DFT results

At the LDA level, Pd3SeS3Te2 in P3m1, No. 156 shows a DOS within ~0.2 eV of EF of 0.480 states/eV per atom.
According to HSE06, Y2C3N6 in R-3c, No. 167 has a cell parameter a of 6.458 Å, a c-axis length of 29.62 Å, a calculated density of 2.773 g/cm³, an avg. NN distance rNN of 1.423 Å, a d_min(Y–first shell) of 2.333 Å and a longest Y bond length in the first coordination shell of 2.384 Å.
At the AM05 level, BiAsTe in Pnma, No. 62 (remark: doubtful: the gap is so narrow that the bands may be crossed or inverted) shows a calculated min. direct gap of 0.248 eV.
According to PBEsol, PbSbAsO6 in P312, No. 149 (on the lattice of BaSbAsO6) has a reciprocal of the direction-averaged inverse hole effective mass of 0.695 m_e, a Voigt–Reuss–Hill shear modulus of 39.27 GPa, a Hill Young's modulus EH of 101.7 GPa, an elastic modulus C11 of 206.1 GPa and an elastic modulus C12 of 92.15 GPa.
According to HSE06, TaK3SeTe3 in Cmc21, No. 36 (Cm order with 39% unlike pairs) has an energy per atom referenced to the R3m atomic arrangement of 1.919 meV per atom.
At the HSE06 level, stannite Cu2CdSnS4 in I-42m (-1% uniaxial strain along [110]) shows a calculated E_gap of 1.26 eV. In experiments on unstrained Cu2CdSnS4 (stannite, I-42m), the band gap is 1.24 eV (300 K, direct, average or recommended value).
According to rev-vdW-DF2, SnBaO2Br2 in P4mm, No. 99 has a calculated E_gap of 0.00 eV.
At the r2SCAN level, Co2Fe3 in P-3m1, No. 164 (-1.5% biaxial strain in the (0001) plane) shows a calculated E_gap of 0.00 eV.
According to rMS-RPBEl, Sr4Al5Sn in Amm2 (on the lattice of Sr4Al5Ga) has a DOS within ~0.2 eV of EF of 0.435 states/eV per atom.
At the r2SCAN level, AgNi4Ca2P3 in P-4m2, No. 115 shows a calculated E_gap of 0.00 eV.
At the TASK level, Ag3BrI2 in Imm2, No. 44 shows an electron band mass of 0.26 m_e.
According to r2SCAN, ZnCdMgSe2S in P21, No. 4 has a volume of 24.6 A^3/atom.
According to PBEsol, TaOsP in Pnma has a volume of 14.0 A^3/atom.
At the PET-OMat-S (machine-learned potential) level, PbHfS3 in R3c shows a volume of 24.3 A^3/atom. Experiment gives PbHfS3 (Pnma) a volume of 23.40 Å³/atom (diffraction).
According to r2SCAN, AlPt5Nb2 in Pmmm, No. 47 has a volume of 15.7 A^3/atom.
At the r2SCAN level, B4NP2As in P3m1, No. 156 (remark: doubtful: the gap is so narrow that the bands may be inverted) shows a reciprocal of the direction-averaged inverse hole effective mass of 0.318 m_e.